Sn2Nb (space group I4/mcm, #140) / DFT-r2SCAN / a-axis lattice constant 6.954 angstrom / c lattice constant 5.575 angstrom / volumetric mass density 8.138 g/cm3 / ⟨d_NN⟩ 2.903 angstrom; vs measured: Sn2Nb (Fddd): density 8.08 g/cm³
SnPtBa (space group P-6m2, #187) / DFT-r2SCAN / a-axis lattice constant 4.608 angstrom / c lattice constant 4.918 angstrom / volumetric mass density 8.284 g/cm3 / ⟨d_NN⟩ 2.981 angstrom / mean separation ⟨d⟩ between barium and its 12 closest neighbors 3.623 angstrom
Pd3NiRu4P4 (space group P-43m, #215) / DFT-r2SCAN / a-axis lattice constant 5.510 angstrom / volumetric mass density 8.994 g/cm3 / ⟨d_NN⟩ 2.366 angstrom
CuCsC2 (space group P42/mmc, #131), uniaxial strain ∥ [110]: +0.75% / DFT-r2SCAN / a-axis lattice constant 4.907 angstrom / c lattice constant 9.300 angstrom / volumetric mass density 3.270 g/cm3 / ⟨d_NN⟩ 1.939 angstrom / shortest Cs nearest-neighbour distance 3.432 angstrom / longest Cs bond length in the first coordination shell 3.443 angstrom; vs measured: unstrained CuCsC2 (P42/mmc): a = 4.941 Å (X-ray powder diffraction)
AgCuZnGeTe4 (space group I-4), +0.75% biaxial strain in the (001) plane / DFT-r2SCAN / a-axis lattice constant 6.176 angstrom / c lattice constant 12.17 angstrom / volumetric mass density 5.864 g/cm3 / ⟨d_NN⟩ 2.610 angstrom / shortest Te nearest-neighbour distance 2.557 angstrom / longest Te bond length in the first coordination shell 2.747 angstrom
Ti2AsS2 (space group C2/m, #12) / r2SCAN+D3(BJ) / a-axis lattice constant 6.046 angstrom / cell parameter along the b axis 3.494 angstrom / c lattice constant 8.939 angstrom / volumetric mass density 4.238 g/cm3 / ⟨d_NN⟩ 2.442 angstrom / mean separation ⟨d⟩ between arsenic and its 6 closest neighbors 2.573 angstrom
AlGa2B2P5 (space group R3m, #160) / DFT-r2SCAN / a-axis lattice constant 3.606 angstrom / c lattice constant 44.80 angstrom / volumetric mass density 3.386 g/cm3 / ⟨d_NN⟩ 2.139 angstrom
AgPtW (space group P4/nmm, #129) / DFT-r2SCAN / a-axis lattice constant 2.788 angstrom / c lattice constant 12.35 angstrom / volumetric mass density 16.84 g/cm3 / ⟨d_NN⟩ 2.736 angstrom / shortest Pt nearest-neighbour distance 2.710 angstrom / longest Pt bond length in the first coordination shell 2.928 angstrom